Simulation summary

Hf<sub>2</sub>Ti<sub>3</sub>W<sub>2</sub>N<sub>7</sub> (R3m) | DFT (r2SCAN) | density ρ 11.18 g cm⁻³ | mean NN distance 2.159 Å | unit-cell parameter a 3.070 Å | unit cell dimension c 52.79 Å | mean W-site bond distance (CN = 6) 2.180 Å
CrNb<sub>3</sub>N<sub>4</sub> (R-3m) | DFT-PBEsol (remark: doubtful) | enthalpy of formation -1.04 eV/atom
SnTi<sub>2</sub>Zn<sub>2</sub>O<sub>8</sub> (C2/m) | DFT (r2SCAN) | calculated bandgap energy 2.69 eV
Al<sub>4</sub>ZnAs<sub>4</sub>S (R3m), -3.6% (0001) biaxial strain | MACE-MPA-0+D3(BJ) (machine-learned potential) | atomic volume 21.1 Å^3/atom
AlCo3 (Pm-3m), +3% biaxial strain in the (001) plane, other dimensions held | PBEsol+SOC | D(E) averaged from about 0.2 eV below to about 0.2 eV above E<sub>F</sub> 1.634 states/eV per atom | largest local spin magnetic moment μ<sub>spin</sub> 1.398 Bohr magnetons | largest magnitude of the atomic orbital moment μ<sub>L</sub> 0.116 Bohr magnetons
Hf3ZrO8 (Amm2), +3% biaxial strain in the (001) plane, other dimensions held | r2SCAN+D3(BJ)-ATM | calculated min. direct gap 4.576 eV
strontium hexafluoroplumbate(IV) (R-3), constrained to the SrSnF<sub>6</sub> lattice | DFT-PBEsol | calculated min. direct gap 3.821 eV
ReWMoTaSe<sub>8</sub> (Pmm2) | r2SCAN+D3(BJ) | unit-cell parameter a 3.361 Å | cell length b 12.69 Å | unit cell dimension c 5.783 Å | density ρ 8.613 g cm⁻³ | mean NN distance 2.525 Å
triplatinum tetroxide (Pm-3n), uniaxially strained by -1% along [001] | DFT (r2SCAN) | density ρ 12.27 g cm⁻³ | mean NN distance 1.979 Å | min. O–1NN distance 1.979 Å | d<sub>max</sub> from O to its first coordination shell 1.983 Å | mean lateral strain ε<sub>lat</sub> 0.352 %; vs observed: unstrained Pt3O4 (cubic): density 12.3 g/cm³
FeCo4Pt6Ni (Pmm2) | SevenNet-l3i5 (machine-learned potential) | enthalpy of formation -0.12 eV/atom
SiO2 (P6322), -0.8% uniaxial strain along [0001] | rigid-ion Morse (force field) (remark: doubtful) | atomic volume 16.9 Å^3/atom; vs observed: unstrained SiO2 (P3121): volume 12.58 Å³/atom (diffraction)
In2AsP (Pmn21) | GFN1-xTB (tight binding) | total energy with respect to the Cm-ordered phase 1.330 meV atom⁻¹